DFT results

Task: estimate the HSE06 result for monoclinic CuBeGaTe₃ (Cm).
Answer: computed Eg^dir 1.54 eV and computed band gap with SOC 0.99 eV

Task: estimate the r2SCAN result for tetragonal GdCo₂B₂C (I4/mmm).
Answer: net spin moment 0.00 μB/atom

Task: estimate the r²SCAN0 result for triclinic PbZr₁₅O₃₂ (P1).
Answer: average volume per atom 11.2 Å³/atom

Task: estimate the r2SCAN result for the (100) surface of Zr5Si2Bi2 (Cmce).
Answer: vacuum work function 4.50 eV

Task: estimate the r²SCAN+rVV10 result for hexagonal Sc₁₀Ga₃Sb₃(0001) surface (P-62m).
Answer: surface energy σ 1.21 J/m²

Q: What does RPBE give for tetragonal Y₂NiIn₈(113) surface (P4/mmm)?
A: The N adsorption energy (RPBE) is -0.34 eV.

Task: estimate the HSE06 result for Bi2OSe2 (P4/nmm) (carriers: holes) (remark: or more).
Answer: mh* in the heaviest direction (HSE06) 50 m₀

Task: estimate the r²SCAN+rVV10 result for rhombohedral Ir₃S₈ (R-3).
Answer: computed Eg^dir 0.26 eV

Q: What does DD-RSH-CAM give for Mg5ZnO6 (C2/m)?
A: The computed DD-RSH-CAM band gap is 7.48 eV.

Task: estimate the band alignment in G0W0 (on r²SCAN's bands) result for the (0001) surface of TlDyS2 (R-3m) (remark: 4f levels left out).
Answer: G₀W₀ ionisation potential (IP) 4.82 eV and one-shot GW electron affinity at the most stable facet 2.26 eV

Task: estimate the a learned potential, on slabs that it relaxed and DFT didn't result for cubic Na₂Ca₃Al₂F₁₄ (I2₁3).
Answer: area-weighted surface energy of the Wulff shape (MLIP-relaxed slabs, no DFT relaxation) 0.70 J/m², area fraction of the dominant facet family in the Wulff shape (MLIP-relaxed slabs, no DFT relaxation) 52 %, Wulff shape flatness (MLIP-relaxed slabs, no DFT relaxation) 1, equilibrium crystal shape (ECS) elongation from MLFF-relaxed slabs without DFT relaxation 1 and ECS sphericity from MLFF-relaxed slabs without DFT relaxation 0.97

Task: estimate the r²SCAN+rVV10 result for rhombohedral Cu₂MoBr₆(01-15) surface (R-3).
Answer: surface energy σ 0.16 J/m²

Task: estimate the r2SCAN result for cubic BaPt₂ (Fd-3m).
Answer: heat of formation -0.87 eV/atom

Q: What does r2SCAN give for Au2WO4 (P-1)?
A: The net spin moment is 0.00 μB/atom.

Q: What does DD-r²SCANH with spin-orbit coupling give for orthorhombic KPbVO₄ (Pnma)?
A: The lowest direct band-to-band transition energy minus band gap in DD-r2SCANH is 0.02 eV.

Q: What does r²SCAN+rVV10 give for monoclinic CdZn₂Te₃(22-1) surface (Cc)?
A: The surface energy σ is 0.52 J/m².

Task: estimate the HSE06 result for monoclinic Ba₂SiSe₄ (P2₁/m).
Answer: computed Eg^dir 3.27 eV and computed band gap with SOC 3.21 eV

Task: estimate the r²SCAN+rVV10 result for rock salt LaBi.
Answer: theoretical density 7.94 g/cm³, energy relative to competing phases -249 meV atom⁻¹, energy of cohesion 4.69 eV/atom and DOS(EF) 0.08 per eV per atom

Q: What does r2SCAN give for Rh2As (Pnma)?
A: The computed band gap is 0.00 eV.

Task: estimate the the study of a defect in DD-RSH-CAM (with r²SCAN's lattice and size correction) result for interstitial H in Sr6Si2O (P21/c).
Answer: donor level below the CBM (DD-RSH-CAM) 0.10 eV, defect acceptor ionization energy EA − EV from DD-RSH-CAM 0.40 eV, deepest defect level from the nearest band edge (DD-RSH-CAM) 0.10 eV and DD-RSH-CAM formation energy of H_i⁺ at the VBM referenced to H₂ gas -0.38 eV

Q: What does an estimate of Ce³⁺'s light (r²SCAN+U ΔSCF and a learned potential's force constants) give for orthorhombic Gd(OH)S (Pnma)?
A: The estimated ΔE_Stokes(Ce³⁺) is 0.41 eV and the estimated PL linewidth of each Ce(III) doublet component at room temperature is 271 meV.

Task: estimate the r²SCAN+rVV10 result for orthorhombic Hg₃BeS₄ (Pmn2₁).
Answer: computed band gap 0.80 eV

Q: What does r2SCAN give for rhombohedral ordered Mg₀.₈Hg₀.₂S (R3m)?
A: The flatness of the equilibrium crystal shape is 1, the average surface energy of the equilibrium crystal shape is 0.57 J/m² and the Wulff shape sphericity Ψ is 0.90.

Q: What does r2SCAN give for monoclinic Cu₂SiS₃ (Cc)?
A: The G-modulus is 39 GPa and the Young's modulus (Y) is 103 GPa.

Task: estimate the optB86b-vdW result for rhombohedral DyH₂I (R-3m).
Answer: theoretical density 6.93 g/cm³ and energy relative to competing phases -1 meV atom⁻¹

Task: estimate the HSEsol result for alpha-CaAlF₅.
Answer: computed band gap 9.63 eV

Task: estimate the r²SCAN+rVV10 result for the (001) surface of Bi3O2S3 (I4/mmm).
Answer: electron affinity χ from a semilocal functional 4.22 eV and ionisation energy I at the semilocal level 4.74 eV

Task: estimate the r2SCAN result for monoclinic Pd₃PtBi₄ (Cm).
Answer: theoretical density 13.03 g/cm³, energy relative to competing phases 61 meV atom⁻¹, energy of cohesion 3.62 eV/atom and DOS(EF) 0.42 per eV per atom

Q: What does r2SCAN give for monoclinic Ag₂CdSiO₄ (Pc)?
A: The theoretical density is 6.18 g/cm³, the energy relative to competing phases is 46 meV atom⁻¹ and the energy of cohesion is 4.34 eV/atom.

Q: What does r²SCAN+rVV10 give for MoAl31Sb8As24 (Cm)?
A: The computed band gap is 0.29 eV.

Task: estimate the r2SCAN result for rhombohedral Ag₈V₇ReF₄₈ (R-3).
Answer: average volume per atom 14.1 Å³/atom

Task: estimate the r2SCAN result for orthorhombic Co₅Ga₃ (Cmmm).
Answer: lowest E_f (antisite pair) 0.09 eV